First-principles data

With DFT-PBEsol, we obtain for Fe$_6$Ga$_3$Al$_2$V (No. 71) a near-Fermi-level density of states (DOS, window half-width ≈ 0.4 eV) of 0.990 states/eV per atom, a near-E$_F$ spin polarization of -41.92 %, a G$_H$ of 109.3 GPa, a Young's modulus E in the Hill approximation of 279.3 GPa, a highest zone-center phonon frequency of the computed cell of 365.9 1/cm and a highest spin magnetic moment among all atomic sites of 0.558 μ_B.
Calculations on Ti4Cd3Hg (I4/mmm) with DFT-r2SCAN yield a ΔE$_f$ of -0.08 eV per atom.
Calculations on CaCuB (No. 187) with r2SCAN+rVV10 yield a volume per atom of 16.0 Å³ per atom.
Calculations on InAlPSb (Pm) with DFT-HSE06 yield a ΔE$_f$ of -0.32 eV per atom.
Calculations on ScPt5S (P4/mmm) with SevenNet-l3i5 (machine-learned potential) yield a lowest Γ-point phonon frequency excluding acoustic modes (imaginary reported as negative) of -100.3 1/cm.
With DFT-PBEsol, we obtain for Na$_2$CdGeSe$_2$S$_2$ (No. 5) a longitudinal acoustic velocity (polycrystalline average) of 3.233 km/s, an isotropic aggregate V$_S$ of 1.655 km/s and a θ$_D$ from elastic constants of 196.1 K.
Calculations on ordered InSe$_{0.75}$S$_{0.25}$ (No. 160) (under 1.5 GPa pressure) with PET-MAD-S 1.6+D3(BJ) (machine-learned potential) yield a lowest Γ-point phonon frequency excluding acoustic modes (imaginary reported as negative) of 24.20 1/cm.
In the lab, unstrained ZnSnAs2 (I-42d) shows a band gap of 0.73 eV. With HSE12s, we obtain for chalcopyrite zinc tin arsenide (biaxial ε$_∥$ = -0.5%, (001) plane) a calculated electronic band gap of 0.86 eV.
Calculations on PbGe5 (P3m1) with DFT-r2SCAN (remark: doubtful; metallic, and in good metals electrons carry most of the heat; the lattice part leaves out scattering by electrons, so may be too high) yield a c-axis lattice thermal conductivity at room temperature of 8.545 W m-1 K-1.
With DFT-HSE06, we obtain for CdGa2Se2Te2 (C2) a calculated E$_g$ (direct) of 1.935 eV.
With SevenNet-0 (machine-learned potential), we obtain for ordered Ga$_{0.75}$Al$_{0.25}$P (No. 115) a volume per atom of 20.9 Å³ per atom.
With DFT-HSE06, we obtain for V$_2$CrFe (No. 225) a calculated electronic band gap of 0.00 eV.
In experiments on InGaO3 (β-Ga2O3 type, C2/m), the band gap is 3.3 eV (approximate). With PBEsol+D3(BJ), we obtain for hexagonal InGaO$_3$ a calculated electronic band gap of 1.56 eV.
With DFT-HSE06, we obtain for MgLi$_2$SiSe$_4$ (No. 121) a calculated electronic band gap of 3.33 eV.
When N2 (Pa-3) is measured, the optical gap is 8.5 eV (film, 6 K, VUV absorption). Calculations on nitrogen (No. 194) (under 1 GPa pressure) with DD-PBE0 yield a calculated E$_g$ (direct) of 13.81 eV.
With BLYP, we obtain for MgCaTe$_2$ (No. 123) a volume per atom of 31.5 Å³ per atom.
Calculations on PbGe$_2$Si$_5$ (No. 25) with DFT-HSE06 yield an average electron effective mass of 0.26 m_e.
With DFT-PBEsol, we obtain for MnCr$_7$ (No. 139) (remark: doubtful) a θ$_D$ from elastic constants of 617.3 K.
With DFT-r2SCAN, we obtain for TiFeNiAl (No. 216) (+4.5% biaxial strain parallel to (001), zero out-of-plane strain) (remark: doubtful) a lowest Γ-point phonon frequency excluding acoustic modes (imaginary reported as negative) of 175.6 1/cm.
Calculations on Pb$_4$CdTe$_5$ (No. 166) with PET-OMAD-S (machine-learned potential) yield a bulk modulus K of 43 GPa.
Calculations on PdSnF$_6$ (No. 148) (biaxial ε$_∥$ = +1.5%, (0001) plane) with DFT-r2SCAN (remark: without LO-TO splitting) yield a highest Γ-point phonon frequency of 552 1/cm.
Calculations on C11b Cr2Al (I4/mmm) with optB88-vdW yield a near-Fermi-level density of states (DOS, window half-width ≈ 0.2 eV) of 0.865 states/eV per atom and an average v$_F$ of 2.709 10⁵ m/s.
Calculations on ScInY$_2$N$_4$ (No. 8) with mBJ (remark: doubtful: the run may have ended in a false, metastable or unconverged electronic or spin state) yield a calculated electronic band gap of 1.94 eV.
Calculations on silver aluminum telluride (No. 156) with r2SCAN+D3(BJ) (remark: doubtful: the gap is so narrow that the bands may be inverted) yield an average electron effective mass of 0.21 m_e.